DFT results

Calculations on Bi4As2Se3 (space group P-3m1) with MACE-MPA-0+D3(BJ) (machine-learned potential) yield an atomic volume of 27.7 Å³/atom.

With SevenNet-0 (machine-learned potential), we obtain for TiRu2Ni3Al4 (space group P4mm) a compression modulus of 184 GPa.

Calculations on Ag9Li (space group Pmmm) with PBEsol yield a lattice parameter along the a axis of 2.898 Å, a b of 3.935 Å, a c of 14.44 Å, a density of 9.861 g/cc and an average distance from each atom to its closest neighbor of 2.831 Å.

Calculations on Pd2Se (space group P63/mmc) with r2SCAN yield an atomic volume of 17.4 Å³/atom.

Calculations on B19 MoIr with LDA yield an atomic volume of 14.2 Å³/atom. Experimentally, it has a volume of 14.64 Å³/atom (diffraction).

Calculations on SrCd3Al2 (space group P6/mmm) (in the unit cell of SrAg3Al2) with SevenNet-0 (machine-learned potential) yield a single-crystal elastic constant C44 of 31.81 GPa, a Poisson's ratio (Hill) of 0.366, a v_L (polycrystal) of 4.597 km s⁻¹, a transverse elastic wave velocity in the polycrystal of 2.116 km s⁻¹ and a Θ_D (elastic) of 255.8 K.

With r2SCAN, we obtain for Ti2RuNiP2 (space group I-42d) an atomic volume of 14.7 Å³/atom.

With r2SCAN, we obtain for 15R-SiC (space group R3m) (-0.8% [1-100] uniaxial strain) a lattice parameter along the a axis of 3.060 Å, a c of 37.78 Å, a density of 3.244 g/cc, an average distance from each atom to its closest neighbor of 1.876 Å, a minimum distance from C to its nearest neighbors of 1.875 Å and a longest C–X distance (X = first-shell neighbor) of 1.893 Å. In experiments on unstrained SiC (15R, R3m), a = 3.08, c = 37.82 Å and the density is 3.21 g/cm³.